First-principles data

FrBrCl in C2/m by r2SCAN meta-GGA → atomic volume 43.9 Å³ per atom
Nb<sub>2</sub>Mn in I4/mcm by MACE-MPA-0 (machine-learned potential) → compression modulus 174 GPa
Zr<sub>2</sub>AlN in R-3m by PET-OMAD-S (machine-learned potential) → formation energy -1.20 eV atom⁻¹
AlS in P6<sub>3</sub>/mmc, using the GaS cell parameters by HSE06+D3 → lowest optical-branch frequency at the BZ center (negative for an imaginary mode) 23.46 cm^-1
CsZnInBr2Cl4 in C2 by r2SCAN meta-GGA → electron band mass 0.74 m_0
GaGe in Cm by r2SCAN meta-GGA → calculated density 5.634 g/cm^3, mean nearest-neighbour (NN) spacing 2.473 Å, cell parameter a 7.931 Å, lattice parameter b 3.043 Å, c-axis lattice parameter 7.973 Å, angle between the a and c axes of the conventional cell 119.3 degrees
RbSrMg<sub>4</sub> in F-43m by GGA-PBEsol → compression modulus 21 GPa
BiGaSe<sub>3</sub> in R3m by r2SCAN+D3(BJ) → calculated density 6.793 g/cm^3, mean nearest-neighbour (NN) spacing 2.697 Å, cell parameter a 3.902 Å, c-axis lattice parameter 28.67 Å, average distance from the Ga site to its 6 nearest neighbors 2.671 Å
YTaN<sub>2</sub> in R-3m by HSE06 hybrid DFT → lowest optical-branch frequency at the BZ center (negative for an imaginary mode) 127.5 cm^-1
MnRuAuAl in F-43m by GGA-PBEsol → total magnetic moment per atom 1.04 Bohr magnetons per atom
YNi in Cmcm by MACE-MPA-0 (machine-learned potential) → atomic volume 20.3 Å³ per atom [experiment: YNi (Pnma): volume 20.34 Å³/atom (diffraction)]
CuAu-type CuGaS<sub>2</sub>, using the CuAlS<sub>2</sub> cell parameters by DFT-LDA → calculated band gap 0.60 eV [experiment: unstrained CuGaS2 (chalcopyrite, I-42d): band gap 2.43 eV]
Cs<sub>2</sub>MoOBr<sub>5</sub> in I4mm by HSE06 hybrid DFT → lowest optical-branch frequency at the BZ center (negative for an imaginary mode) 11.56 cm^-1
CaAlNO in Pmc2<sub>1</sub> by MACE-MPA-0 (machine-learned potential) (remark: without LO-TO splitting) → highest phonon wavenumber at q = 0 (without LO–TO splitting) 676 cm^-1
ordered ScTe<sub>0.5</sub>Se<sub>1.5</sub> in P1, -4.5% biaxial strain parallel to (010), zero out-of-plane strain by PET-OMat-S (machine-learned potential) (remark: without LO-TO splitting) → highest phonon wavenumber at q = 0 (without LO–TO splitting) 298 cm^-1
MoNi3 in Pmmn by DFT-LDA → density of states N(E) averaged over approximately E<sub>F</sub> ± 0.2 eV 0.770 states/eV per atom